First-principles data

Within MACE-MPA-0 (machine-learned potential), La2TiMnS6 [Fm-3m] is found to have a volume of 21.1 Å³/atom.
Within PET-OMAD-S+D3(BJ) (machine-learned potential), BiSbSeTe2 [Pm] (+4.5% shear strain between [010] and [100]) is found to have an energy relative to the unstrained cell of 4.239 meV/atom and a shear stress of 1.036 GPa.
Within MACE-MPA-0 (machine-learned potential), YInAlN3 [P3m1] (-1% biaxial strain in the (0001) plane) is found to have a volume of 11.9 Å³/atom.
YAl4BN6 [P3m1] (3 GPa) was studied in GGA-PBE, where its volume equals 10.9 Å³/atom.
Pb2ZrTiO6 [P4mm] was studied in GGA-PBEsol, where its lattice constant a equals 3.994 Å, its lattice constant c equals 8.414 Å, its density equals 8.036 g/cm³, its mean distance to the nearest neighbour equals 2.066 Å, its shortest distance from Zr to its first shell of neighbours equals 1.972 Å and its longest distance from Zr to its first shell of neighbours equals 2.051 Å.
In experiments on RbMnBr3 (P63/mmc), the volume is 31.55 Å³/atom (diffraction). RbMnBr3 [P63/mmc] (spins alternating (0001) planes) was studied in GGA-PBE, where its volume equals 32.6 Å³/atom.
TiF [P63mc] (10 GPa) was studied in DFT-LDA, where its density of states within about 0.2 eV of the Fermi level equals 1.018 states/eV per atom, its spin polarisation near the Fermi level equals -12.36 %, its largest spin moment on one atom equals 0.326 μB and its enthalpy relative to the P42/mmc structure equals -106.8 meV/atom.
Within MACE-MPA-0 (machine-learned potential), GaAl2N3 [P3m1] is found to have a volume of 11.0 Å³/atom.
Experiment gives CsBr (Pm-3m) a bulk modulus of 15.8 GPa (295 K, average of room-temperature measurements in Landolt-Börnstein). Within GGA-PBEsol, CsCl-type CsBr is found to have a bulk modulus of 16 GPa.
Within GGA-PBE, YSc2Al2N5 [R3m] (under biaxial strain of -0.75% in the (10-10) plane) is found to have an energy relative to the unstrained cell of 1.693 meV/atom and a mean in-plane stress, positive in tension of -3.210 GPa.
InBNP [P3m1] (on the lattice of GaBNP) was studied in GGA-PBEsol, where its elastic constant C11 equals 371.6 GPa, its elastic constant C12 equals 166.9 GPa, its elastic constant C13 equals 161.9 GPa, its elastic constant C33 equals 618.3 GPa and its elastic constant C44 equals -7.63 GPa.
As measured, unstrained Cs2TeCl6 (Fm-3m) has an optical gap of 2.51 eV (powder, optical absorption edge). vacancy-ordered double perovskite Cs2TeCl6 [Fm-3m] (under biaxial strain of -1% in the (001) plane) was studied in GGA-PBEsol, where its calculated band gap equals 2.54 eV.
Within GGA-PBE, La2FeAlO6 [P4/mmm] (20 GPa) is found to have a density of states within about 0.2 eV of the Fermi level of 0.238 states/eV per atom and a spin polarisation near the Fermi level of -56.50 %.
Within GGA-PBEsol, GaBNP [Cm] is found to have a density of states within about 0.2 eV of the Fermi level of 0.139 states/eV per atom.
Hf2ZrNbO8 [Pmm2] (under biaxial strain of -2.4% in the (010) plane) was studied in DFT-LDA, where its volume equals 10.1 Å³/atom.
AgBiO2 [P21/m] was studied in SevenNet-l3i5+D3(BJ) (machine-learned potential), where its volume equals 17.9 Å³/atom.
Within r²SCAN, an isolated sheet of SnSe (+2% in-plane biaxial strain) (remark: doubtful: it relaxed to a cell whose proportions differ from the given one's by over 8%) is found to have a hole mass (harmonic mean over directions) of 0.303 m_e, an energy relative to the unstrained cell of 4.895 meV/atom and a mean in-plane stress, positive in tension of 0.783 N/m.
Within GGA-PBE, ellisite (Tl3AsS3) is found to have an energy of formation of -0.33 eV/atom.
CsCl-type NiSi was studied in GGA-PBEsol, where its density of states within about 0.2 eV of the Fermi level equals 0.283 states/eV per atom and its mean Fermi velocity equals 6.971 10⁵ m/s.
Within GGA-PBE, SnGeSeTe [R3m] (under biaxial strain of +1% in the (11-20) plane) (remark: doubtful) is found to have a mean electron mass of 0.38 m_e.
RuCoAl2 [P4/mmm] (6 GPa) was studied in PET-OMat-S (machine-learned potential) (remark: without LO-TO splitting), where its top optical phonon equals 385 cm-1.
ZnCdCuO3 [P4mm] was studied in rev-vdW-DF2, where its net moment equals 0.02 μB/atom.
A sheet of V2Se3Te (on the lattice of Mo2Se3Te) was studied in GGA-PBEsol (remark: doubtful), where its work function equals 5.08 eV.
Within GGA-PBE, Gd3ZnC [Pm-3m] is found to have a density of states within about 0.2 eV of the Fermi level of 0.723 states/eV per atom, a spin polarisation near the Fermi level of -23.97 % and a largest spin moment on one atom of 6.908 μB.